Calculated properties

## ordered Cu2GeSe1.5S1.5 in Pmm2, 1 + 1 superlattice
r²SCAN results
V/N: 19.9 Å^3/atom

## ordered NbIrSi0.5Ge0.5 in P-6m2
MS-PBEl results
formation energy from the elements: -0.68 eV/atom

## Ir5Mn in Cmmm
GGA-PBEsol results
density: 20.63 g/cm^3
average nearest-neighbour interatomic distance: 2.662 angstrom
lattice constant a: 3.796 angstrom
b: 11.35 angstrom
c-axis lattice parameter: 3.794 angstrom
Ir–neighbour distance averaged over the 12 closest atoms: 2.683 angstrom

## Ag2Zn2FeHf in Imm2, 1 + 1 superlattice
r²SCAN results
formation energy from the elements: 0.11 eV/atom

## Sc3AsS2 in Immm
PET-OMat-S (machine-learned potential) results
formation energy from the elements: -1.72 eV/atom

## Ru3WTa4 in P4/mmm
PET-MAD-S 1.6 (machine-learned potential) results
V/N: 16.0 Å^3/atom

## PbSnCo in P4/nbm, 2 + 2 superlattice
HSE results
remark: doubtful: it includes the strain energy of another functional's geometry
formation energy from the elements: 0.37 eV/atom

## ordered SnSe0.5S0.5 in P-1, 4 + 4 superlattice
r²SCAN+rVV10 results
Se–neighbour distance averaged over the 5 closest atoms: 2.988 angstrom

## ZrTiNi4 in Cmmm
TM results
remark: doubtful: it includes the strain energy of another functional's geometry
formation energy from the elements: -0.32 eV/atom

## Nb2GaScO8 in P-1, 2 + 2 superlattice
HSE06+BSE results
binding energy of the lowest Q = 0 exciton: 0.549 eV
excitation energy of the lowest-lying bright excitonic state: 4.477 eV
RI at 589 nm (incl. excitons): 2.334

## ordered Cs0.5K0.5BaSb in P-3m1, 1 + 1 superlattice
HSEsol results
harmonic mean of the directional hole effective masses: 0.178 m0
Hill shear modulus: 15.71 GPa
aggregate Young's modulus Y (VRH): 38.79 GPa
highest Gamma-point phonon wavenumber of the calculated cell: 112.4 cm-1
Poisson's ratio (Hill): 0.234
vL (polycrystal): 3.044 km/s

## PdCoGe2 in P21/c, 2 + 2 superlattice
r²SCAN results
Pd–neighbour distance averaged over the 10 closest atoms: 2.707 angstrom
Co–neighbour distance averaged over the 10 closest atoms: 2.582 angstrom

## ZnSiAsP in I212121, 1 + 1 superlattice
HSE results
density: 4.081 g/cm^3
average nearest-neighbour interatomic distance: 2.319 angstrom
lattice constant a: 5.486 angstrom
b: 5.530 angstrom
c-axis lattice parameter: 10.69 angstrom
P–neighbour distance averaged over the 4 closest atoms: 2.332 angstrom

## Cs2Tl2NiPdSe4 in Pmm2, 1 + 1 superlattice
r²SCAN-L results
calculated energy band gap: 0.39 eV

## 2H-ScCuO2 in P63/mmc
MACE-MPA-0 (machine-learned potential) results
V/N: 13.1 Å^3/atom
measured: volume = 12.78 Å³/atom (11 K, diffraction)

## bct tin in I4/mmm
PET-OMat-S (machine-learned potential) results
remark: doubtful: it relaxed to a cell whose proportions differ from the given one's by over 8%
V/N: 27.9 Å^3/atom
measured: volume = 29.51 Å³/atom (diffraction)

## Co4CuAg in P4/mmm, 1 + 1 superlattice
r²SCAN results
remark: doubtful: it includes the strain energy of another functional's geometry
formation energy from the elements: 0.22 eV/atom

## CoFeAl4 in P4/mmm
HSE results
calculated energy band gap: 0.00 eV

## AlScZr in P3m1, 2 + 2 superlattice
revTPSS results
remark: doubtful: it includes the strain energy of another functional's geometry
formation energy from the elements: -0.34 eV/atom

## BiAu2In in Amm2
WC results
remark: doubtful: it includes the strain energy of another functional's geometry
formation energy from the elements: -0.14 eV/atom

## MnTa4P in P4/mcc
GGA-PBEsol results
density: 14.44 g/cm^3
average nearest-neighbour interatomic distance: 2.554 angstrom
lattice constant a: 6.099 angstrom
c-axis lattice parameter: 5.006 angstrom
Mn–neighbour distance averaged over the 10 closest atoms: 2.564 angstrom

## WNbC2 in Pmm2, 1 + 1 superlattice
r²SCAN results
density: 11.35 g/cm^3
average nearest-neighbour interatomic distance: 2.211 angstrom
lattice constant a: 2.853 angstrom
b: 2.979 angstrom
c-axis lattice parameter: 5.177 angstrom
W–neighbour distance averaged over the 6 closest atoms: 2.210 angstrom

## ordered Hf0.5Zr0.5S0.5Se1.5 in Pm
r²SCAN+D3(BJ) results
lattice constant a: 6.125 angstrom
b: 3.736 angstrom
c-axis lattice parameter: 6.465 angstrom
density: 6.047 g/cm^3
average nearest-neighbour interatomic distance: 2.603 angstrom
cell angle beta (conventional cell): 90.23 degrees

## ZnMgC in P4/mmm, 2 + 2 superlattice
TM results
harmonic mean of the directional hole effective masses: 0.232 m0
median optical transition energy: 4.177 eV

## ZnAlAu in P4/nmm, 3 + 3 superlattice
optPBE-vdW results
V/N: 19.0 Å^3/atom

## ordered Sr0.5Ca0.5AgAs in P-3m1
r²SCAN results
elastic modulus C44: 28.70 GPa
Poisson's ratio (Hill): 0.256
vL (polycrystal): 4.222 km/s
transverse elastic wave velocity in the polycrystal: 2.418 km/s
θD from elastic constants: 278.8 K

## TaNbCrMoC2 in P3m1, 1 + 1 superlattice
r²SCAN results
near-Fermi-level density of states (DOS, window half-width ≈ 0.4 eV): 0.447 states/eV per atom

## RuNbO4 in Cmmm, 1 + 1 superlattice
r²SCAN results
formation energy from the elements: -2.07 eV/atom

## CoAlSi in P4/nmm
r²SCAN results
near-Fermi-level density of states (DOS, window half-width ≈ 0.4 eV): 0.478 states/eV per atom

## Cu2Ir2RuAgNb2 in Pmmm, 1 + 1 superlattice
PET-MAD-S 1.6 (machine-learned potential) results
Hill shear modulus: 65.85 GPa
aggregate Young's modulus Y (VRH): 178.6 GPa
Poisson's ratio (Hill): 0.356
vL (polycrystal): 4.799 km/s
transverse elastic wave velocity in the polycrystal: 2.269 km/s
θD from elastic constants: 310.3 K

## AuCd-type PtMo
HSE results
V/N: 14.9 Å^3/atom

## Na2SiO3 in Cmc21
r²SCAN results
electron effective mass: 0.48 m0